{"formula": "ordered CdSe0.25Te0.75", "sg": "R3m, No. 160", "xc": "DFT-r2SCAN", "volume [Å^3/atom]": 33.6}
{"formula": "ordered CaTi0.5Zr0.5O3", "sg": "P4/mmm, No. 123", "xc": "PET-OMAD-S+D3(BJ) (machine-learned potential)", "volume [Å^3/atom]": 12.3}
{"formula": "In3P2Sb", "sg": "I-4m2, No. 119", "xc": "WC", "volume [Å^3/atom]": 28.6}
{"formula": "CdPbSnTe4", "sg": "R3m, No. 160", "xc": "SevenNet-l3i5 (machine-learned potential)", "volume [Å^3/atom]": 32.4}
{"formula": "CuZr", "sg": "Pm-3m, No. 221", "case": "biaxial ε∥ = +1%, (111) plane", "xc": "DFT-PBEsol", "volume [Å^3/atom]": 16.9}
{"formula": "Al3CuIrMo3", "sg": "P3m1, No. 156", "case": "biaxial ε∥ = -1%, (0001) plane", "xc": "DFT-PBEsol", "volume [Å^3/atom]": 15.2}
{"formula": "CFKO3Sr", "sg": "P-6m2, No. 187", "case": "uniaxially strained by +4.5% along [0001]", "xc": "DFT (LDA)", "volume [Å^3/atom]": 15.3, "lab value": "unstrained CFKO3Sr (P-6m2): volume 16.07 Å³/atom (293 K, diffraction)"}
{"formula": "CoFe", "sg": "Cm, No. 8", "case": "uniaxially strained by +2.4% along [100]", "xc": "MACE-MPA-0 (machine-learned potential)", "volume [Å^3/atom]": 11.7, "lab value": "unstrained CoFe (Pm-3m): volume 11.66 Å³/atom (diffraction)"}